At the r2SCAN level, Rb2SrPb2Se4 (C2/m) shows a calculated density of 5.212 g cm⁻³, an average nearest-neighbor distance of 2.958 Å, an a-axis length of 18.64 Å, a b-axis lattice constant of 4.338 Å, a cell length c of 8.831 Å and a β angle of the conventional unit cell of 118.1 degrees.
At the HSE06 level, CrSe2 (P-3m1) shows a calculated Eg of 0.0 eV. In the lab, CrSe2 (1H (trigonal prismatic) monolayer, P63/mmc) shows a band gap of 0.75 eV (monolayer, film, nanostructure, scanning tunneling spectroscopy).
According to PET-MAD-S 1.6 (machine-learned potential), In2AsBi (I-42d) has a mean atomic volume of 33 Å³ per atom.
According to r2SCAN, cubic barium difluoride (started as fluorite) (remark: without LO-TO splitting) has a maximum zone-center phonon frequency (no LO-TO splitting) of 243 cm⁻¹. Measurements on it find a highest zone-centre phonon of 240.9 cm⁻¹ (fluorite, single crystal, 300 K, Raman spectroscopy).
According to HSE06, CoNi3 (R-3m) has a calculated Eg of 0.0 eV.
According to HSE12s+SOC, CsAg2RhF6 (R-3) (-0.8% uniaxial strain along [11-20]) has a calculated Eg of 4.5 eV.
According to r2SCAN, KCuCl2 (R-3m) (+2% biaxial strain in the (0001) plane) has a wavenumber of the lowest-lying optical phonon at the Brillouin zone centre (negative if imaginary) of 86.74 cm⁻¹, an average electronic part of the relative permittivity of 2.214, a direction-averaged n(0) of 1.488 and a birefringence Δn (ne − no) of 0.123.
According to HISS, TlGeI3 (R-3) (on the lattice of TlSnI3) (remark: without LO-TO splitting) has a maximum zone-center phonon frequency (no LO-TO splitting) of 181 cm⁻¹.
At the r2SCAN level, B4P2AsSb (P-4m2) shows an isotropic aggregate VS of 5.412 km s⁻¹ and an elastic Debye temperature θD of 740.4 K.
At the r2SCAN+D3(BJ)-ATM level, Cs2SrMg2S4 (C2/m) shows a static k value of 8.
At the optPBE-vdW level, Ca3Cu2 (P-3m1) shows an E_f of -0.1 eV per atom.
At the SCAN+rVV10 level, KPtO6I (P312) shows an electron band mass of 1.09 m_0.
According to r2SCAN, VAu (P2/m) (remark: doubtful: the cells may differ in a second way, such as a distortion that only some of them made, so their differences needn't come from the stated change) has a density of electronic states g(E) within roughly 0.4 eV on either side of the Fermi level of 0.990 states/eV per atom and a maximum zone-centre phonon frequency ω_max of the modelled cell of 251.9 cm⁻¹.
According to LDA, Ba2CuZn (R3m) has a mean atomic volume of 33 Å³ per atom.
At the r2SCAN level, Mg4ZnS4Te (Imm2) shows a mean atomic volume of 24 Å³ per atom.
At the LDA level, RhCdIn (Imma) shows a mean atomic volume of 20 Å³ per atom.
According to PBEsol, LaAl3C3 (P6_3/mmc) (remark: without LO-TO splitting) has a maximum zone-center phonon frequency (no LO-TO splitting) of 784 cm⁻¹.
According to HSE12s, LaAgMgAl4 (P4/mmm) has a calculated Eg of 0.0 eV.
At the r2SCAN+D3(BJ)-ATM level, SrBaO4 (C2/m) shows a mean atomic volume of 15 Å³ per atom.
According to HSE06+D3(BJ), Ag2TeCl6 (R-3) has a calculated Eg of 3.5 eV.
At the HLE16 level, HgPbS (Pmn2_1) shows a harmonic mean of the directional hole effective masses of 0.418 m_0.
At the r2SCAN level, Sr2Ni2GaGe (P4mm) shows an E_f of -0.4 eV per atom.
According to PET-MAD-S 1.6 (machine-learned potential), TiPtAu (P4/nmm) has a mean atomic volume of 16 Å³ per atom.
According to HSE06, Cs2PbCl2At2 (I4/mmm) has a mean atomic volume of 47 Å³ per atom.
According to PBEsol, Cs3AsS3 (R3m) has an E_f of -0.9 eV per atom.
According to MS2, CaPtGa2Sn (Fmm2) has a density of electronic states g(E) within roughly 0.4 eV on either side of the Fermi level of 0.372 states/eV per atom.
At the DSH level, KBiSSe (R3m) shows a calculated minimum direct band gap of 2.548 eV.
At the r2SCAN level, BaGaAlS4 (P4/nbm) shows a wavenumber of the lowest-lying optical phonon at the Brillouin zone centre (negative if imaginary) of 39.08 cm⁻¹, a Tr(κL)/3 at 300 K of 4.211 W m⁻¹ K⁻¹, a phonon thermal conductivity perpendicular to the c-axis at 300 K of 2.298 W m⁻¹ K⁻¹, a phonon thermal conductivity along the c-axis at 300 K of 8.037 W m⁻¹ K⁻¹ and a κl,avg (300 K, no isotope scattering) of 4.246 W m⁻¹ K⁻¹.
At the PBEsol level, YGaN2 (R3m) shows an electron band mass of 0.18 m_0.
At the PBEsol level, CsRbTeSe (P3m1) (remark: doubtful) shows a harmonic mean of the directional hole effective masses of 1.509 m_0.
According to PBEsol, RbAuClF2 (C2/m) has a compression modulus of 10 GPa.
At the PET-MAD-S 1.6 (machine-learned potential) level, MgPdTe (F-43m) shows a wavenumber of the lowest-lying optical phonon at the Brillouin zone centre (negative if imaginary) of 124.8 cm⁻¹.